DFT results

HSE06 predicts that BrClK2 [Cmmm] has a calculated smallest direct gap of 5.482 eV. HSEsol gives Ag2CaS4Sn [I-42m] a calculated smallest direct gap of 2.024 eV. r2SCAN predicts that Cd4Hg2S3Se3 [P3m1] has a calculated smallest direct gap of 0.429 eV. DSH predicts that delafossite AgInO2 [R-3m] (-2% uniaxial strain along [11-20]) has a calculated smallest direct gap of 3.262 eV. In the lab, unstrained AgInO2 (3-layer polytype, R-3m) shows a smallest direct gap of 3.0 eV (powder, diffuse reflectance).